[r2SCAN meta-GGA] GaLaN2 (space group P3_121, #152), -2.4% uniaxial strain along [0001]: volume = 15 Å³/atom
[PET-OMat-S (machine-learned potential)] SnAg3 (space group P6_3/mmc, #194), -1.6% biaxial strain in the (10-10) plane: volume = 19 Å³/atom; vs experiment: unstrained SnAg3 (Pmmn): volume = 18.49 Å³/atom (diffraction)
[HSE06 hybrid DFT] AlGaIn2O4 (space group I-4, #82): volume = 15 Å³/atom
[MACE-MPA-0 (machine-learned potential)] Ir3Ca2As4 (space group P4mm, #99): volume = 19 Å³/atom
[r2SCAN meta-GGA] Ga4InN2As3 (space group R3m, #160): volume = 19 Å³/atom
[DFT (PBEsol)] ZnHgSi2O6 (space group P3m1, #156): volume = 11 Å³/atom
[DFT (PBEsol)] Ge4S3Te (space group Amm2): volume = 21 Å³/atom
[HSE06 hybrid DFT] SrTeWO6 (space group P3, #143): volume = 15 Å³/atom
[r2SCAN meta-GGA] Tl3Zn3Ag2 (space group R32, #155): volume = 21 Å³/atom
[MEAM (force field)] Pt2Co (space group I4/mmm, #139), +2% biaxial strain in the (001) plane: volume = 14 Å³/atom
[DFT (PBEsol)] Na2CdSiSe4 (space group I-42m): volume = 28 Å³/atom
[rVV10] C5H5Cl3Ti (space group P2_1/m, #11): volume = 14 Å³/atom; vs experiment: volume = 14.71 Å³/atom (296 K, diffraction)
[DFT (PBEsol)] AlVTi5C3 (space group R3m, #160), +1% uniaxial strain along [0001]: volume = 13 Å³/atom
[r2SCAN+D3(BJ)] Sc2SSeTe (space group Pm): volume = 25 Å³/atom
[DFT-LDA] MgSc2Ni (space group P4/mmm): volume = 18 Å³/atom
[DFT (PBEsol)] Sc5SnTe4 (space group I4/m): volume = 25 Å³/atom